Calculated properties

Fe3Al2Si3O12 (Ia-3d); vdW-DF2; local spin moment on Fe: 3.45 μB
chalcopyrite zinc tin diphosphide (I4̄2d); RPBE; bulk modulus: 59 GPa [lab value: bulk modulus 69.4 GPa (chalcopyrite, 298 K)]
indium(II) telluride (Fm3̄m); r2SCANh; cell parameter a: 6.220 Å [lab value: a = 6.18 Å (cubic rocksalt, 300 K, powder X-ray diffraction)]
BaV2O6·H2O (P212121); HSE06+D3, Reuss's bound, as under hydrostatic pressure; bulk modulus: 34 GPa
tetragonal bismuth(III) oxychloride (P4/nmm); PBE+D3; ΔHf: -1.39 eV per atom [lab value: formation enthalpy -366.9 kJ/mol, or -1.268 eV/atom (298.15 K)]
tetragonal Heusler Rh₂FeSn; HSE06; V/N: 14.9 Å^3/atom
KV₂O₄(IO₃)₃ (Ima2); r2SCAN0; cell parameter a: 13.684 Å; b: 10.222 Å; unit-cell parameter c: 8.125 Å [lab value: a = 14.136, b = 10.201, c = 8.064 Å (293 K, diffraction, on the paper's own axes)]
tricalcium tungstate (P2₁/c); PBE0; ΔHf: -2.87 eV per atom [lab value: formation enthalpy -2930.5 kJ/mol, or -3.0372 eV/atom (298 K)]
KSi₂P₃ (C2/c), on the r2SCAN structure; G0W0 and the Wannier-Mott model, for the lowest exciton, which may be dark or indirect (remark: estimated for the indirect exciton, with the direct one at 1.98 eV, and with the binding by the Wannier–Mott model); computed optical (excitonic) gap: 1.88 eV
V5Si3 (I4/mcm); RPBE; V/N: 13.3 Å^3/atom [lab value: volume 13.21 Å³/atom (diffraction)]
post-perovskite calcium iridate; HSE06; cell parameter a: 3.162 Å; b: 9.846 Å; unit-cell parameter c: 7.232 Å [lab value: a = 3.147, b = 9.863, c = 7.299 Å (post-perovskite, Cmcm setting, quoted from earlier work, on the paper's own axes)]
Na3AlF6 (P21/c); PBE; V/N: 12.3 Å^3/atom [lab value: volume 11.74 Å³/atom (diffraction)]
wurtzite CdS (P63mc); r2SCAN; cohesive energy: 2.82 eV per atom [lab value: cohesive energy 128 kcal/mol]
CsTi₃Bi₅ (P6/mmm); vdW-DF-cx, Reuss's bound, as under hydrostatic pressure; bulk modulus: 24 GPa
rock salt potassium iodide; r2SCAN+rVV10; static dielectric constant ε0: 4.7 [lab value: static permittivity 4.89 (NaCl structure, 298 K, at 1.6 kHz)]
strontium dinitrate (Pa3̄); r2SCAN+rVV10; bulk modulus: 41 GPa [lab value: bulk modulus 33.7 GPa (at 293 K)]
Ni3Ti-type ZrPd₃; HSE06; V/N: 15.9 Å^3/atom [lab value: volume 15.74 Å³/atom (diffraction)]
KY(TeO₃)₂ (Pnma); rev-vdW-DF2; V/N: 17.2 Å^3/atom [lab value: volume 17.39 Å³/atom (298 K, diffraction)]
Li(H2SeO3)(HSeO3) (Pc), on the r2SCAN structure; G₀W₀@r2SCAN, plus r2SCAN's shift by spin-orbit coupling; computed E_gap: 7.29 eV [lab value: optical gap 4.9 eV (single crystal, 293 K, optical absorption edge)]
chromium heminitride (P3̄1m); RPBE; ΔHf: -0.28 eV per atom [lab value: formation enthalpy -30.8 kcal/mol, or -0.445 eV/atom (298.15 K, combustion calorimetry)]
rhombohedral diantimony tritelluride; r2SCAN; computed min. direct gap: 0.50 eV
MgO (Fm-3m); r2SCAN+D4; C33: 319 GPa; C44: 158 GPa; C66: 158 GPa [lab value: C44 154.6 GPa (single crystal, 298 K)]
Cd₄As₂I₃ (Pa3̄); r2SCAN0; computed E_gap: 3.08 eV
Pb₂NbO₂(SeO₃)₂Cl (P2₁); r2SCAN0; computed E_gap: 4.65 eV [lab value: Pb2NbO2(SeO3)2Cl (monoclinic): band gap 3.67 eV]
strontium iron arsenide (I4/mmm); r2SCAN0 (remark: in its own antiferromagnetic order); magnetic moment per atom: 0.00 μB per atom
ErBiW₂O₉ (Pnma); optB88-vdW; ΔHf: -2.57 eV per atom
platinous sulfide (P4₂/mmc); AM05; V/N: 18.3 Å^3/atom [lab value: volume 18.36 Å³/atom (diffraction)]
K₃Cu₃Th₂S₇ (Cmcm); r2SCAN+D4; ΔHf: -1.53 eV per atom
potassium enneahydridorhenate (P6̄2m), on the r2SCAN structure; G₀W₀@r2SCAN, plus r2SCAN's shift by spin-orbit coupling; computed min. direct gap: 7.93 eV
spinel CdCr2S4 (Fd-3m); revPBE; ΔHf: -0.69 eV per atom
gupeiite (triiron silicide); LAK; local spin moment on Fe: 2.85 μB [lab value: ordered moment 1.35 μB (DO3 ordered, for Fe, polarized neutron diffraction)]
CeWO4Cl (Pc), on the r2SCAN+U structure; B3LYP; computed E_gap: 3.02 eV